formula  symmetry  theory  result  measured
cubic intermetallic NaIn  Pm-3m  MS2  calculated band gap 0.00 eV  -
rock salt rubidium bromide  Fm-3m  GGA-PBE  volume 43.2 Å³ per atom  volume 40.65 Å³/atom (diffraction)